{"compound": "Ca3Cu12NiO16", "space_group": "Fmm2", "method": "r2SCAN", "V/N [Å³ per atom]": 10.6}
{"compound": "LuO2H", "space_group": "Amm2", "method": "r2SCAN", "heat of formation [eV atom⁻¹]": -2.67}
{"compound": "Au8Pt7Ba3", "space_group": "Cmmm", "system": "(011) surface", "method": "r2SCAN", "specific surface energy [J/m2]": 1.15}
{"compound": "Fe3Sc2Si5", "space_group": "P4/mnc", "system": "(001) surface", "method": "r2SCAN", "specific surface energy [J/m2]": 1.74}
{"compound": "ThBaS2", "space_group": "R-3m", "system": "(10-14) surface", "method": "r2SCAN", "specific surface energy [J/m2]": 0.59}
{"compound": "PdSiS", "space_group": "Pca21", "method": "r2SCAN+rVV10", "net magnetic moment μ [Bohr magnetons per atom]": 0.00}
{"compound": "Ti3FeMg2N6", "space_group": "Imma", "method": "r2SCAN", "shear modulus [GPa]": 164, "Young's modulus [GPa]": 397}
{"compound": "SnMn2O6", "space_group": "P42/mnm", "method": "a search for hops corrected in HSE06 (with a learned potential, which alone relaxed some or all structures)", "remark": "here with no correction for the supercell's size", "HSE06 migration energy for vacancy-mediated O diffusion along the most favorable pathway [eV]": 1.56}
{"compound": "V4Cu3LaO12", "space_group": "Im-3", "system": "neutral Va_O defect, under oxygen-rich conditions", "method": "r2SCAN", "energy of formation [eV]": 3.84}
{"compound": "MgV2O6", "space_group": "Pbca", "method": "r2SCAN+U, with faces that a learned potential relaxed and DFT didn't", "E_f (5 nm NP, from slabs relaxed by MLIP, not DFT) [eV atom⁻¹]": -2.474}
{"compound": "BiTeO3I", "space_group": "Pnma", "method": "HSE06", "theoretical smallest direct gap [eV]": 3.45}
{"compound": "TaCo2Zn", "space_group": "Fm-3m", "system": "elements: metals", "method": "r2SCAN", "E_form of the lowest-energy stoichiometric antisite pair [eV]": 1.66}
{"compound": "Rb6Cu3MnTa2Se4S8", "space_group": "Fddd", "system": "(031) surface", "method": "r2SCAN", "specific surface energy [J/m2]": 0.16}
{"compound": "KNiO2", "space_group": "C2/m", "method": "r2SCAN+U", "B0 [GPa]": 41}
{"compound": "HgPt", "space_group": "P4/mmm", "system": "slab: large", "method": "RPBE", "ΔE_H (RPBE) [eV]": -0.06}
{"compound": "MgBi2O6", "space_group": "P-31m", "method": "r2SCAN+rVV10", "B0 [GPa]": 114}
{"compound": "Ti6Sn4W3MoO32", "space_group": "P1", "system": "(1-12) surface", "method": "r2SCAN+rVV10", "remark": "from the mean of two faces 0.3 eV apart; a learned potential puts a cut that couldn't be used 0.34 J/m² lower", "semi-local DFT electron affinity (EA) [eV]": 5.64, "depth of the valence band maximum below the vacuum level in semilocal DFT [eV]": 8.11}
{"compound": "ordered BiHf2.5Ti8.5O24", "space_group": "P2", "method": "HSE06", "density ρ [g/cm³]": 6.13, "decomposition energy ΔEd (compound minus competing phases) [meV atom⁻¹]": 54}
{"compound": "Ca8Ge15RuO40", "space_group": "Pm", "method": "r2SCANh", "theoretical bandgap [eV]": 1.75}
{"compound": "Bi2OS2", "space_group": "Cmcm", "method": "HSE06", "theoretical bandgap [eV]": 1.24, "lab value": "Bi2OS2 (P4/nmm): optical gap = 0.99 eV (from a Tauc plot that assumes a direct transition, at an unstated temperature, by diffuse reflectance, on a powder)"}
{"compound": "RbPbBiF6", "space_group": "Cm", "method": "r2SCAN+U", "B0 [GPa]": 53}
{"compound": "TaMgYSrO6", "space_group": "P-1", "method": "r2SCAN", "B0 [GPa]": 157}
{"compound": "TaLaBa2O6", "space_group": "P21/c", "method": "HSE06", "net magnetic moment μ [Bohr magnetons per atom]": 0.00}
{"compound": "Al2RhCo", "space_group": "Fm-3m", "method": "r2SCAN+rVV10", "B0 [GPa]": 191}